First-principles data

orthorhombic BaSe$_{3}$ (barium selenide) (P2$_{1}$2$_{1}$2, No. 18) by HSE -> theoretical band gap 1.18 eV [experiment: BaSe3 (P-421m): band gap = 1.6 eV (powder, optical absorption edge)]
Ca2FeAlO5 (Ima2) by r2SCAN+U -> ∂E$_{g}$/∂p -5.7 meV/GPa, theoretical dE_g/d ln V 0.80 eV, theoretical rate of change of the minimum vertical gap with the natural logarithm of volume 0.98 eV, logarithmic derivative of the magnetic moment with respect to volume 0.07, bulk modulus B 142 GPa
tetragonal Ca$_{2}$La$_{4}$Bi$_{3}$N$_{2}$ (calcium lanthanum bismuth nitride) (I4/mmm, No. 139) by r2SCAN+rVV10 -> Im ε$_{inter}$ at ħω = 3 eV 11, Im ε$_{inter}$ at ħω = 5 eV 7.8
orthorhombic Y$_{3}$PtSi$_{3}$ (yttrium platinum silicide) (Imm2, No. 44) by r²SCAN -> Pt–Si nearest-neighbor distance 2.33 Å, NN Si–Si separation 2.45 Å, Y–Si nearest-neighbor distance 2.96 Å